{"formula": "chalcopyrite AgAlS2", "case": "(100) biaxial strain, ε = +2%", "xc": "HSE", "calculated band gap [eV]": 3.1, "experiment": "unstrained AgAlS2 (I-42d): band gap 3.13 eV (single crystal, room-temperature gap)"}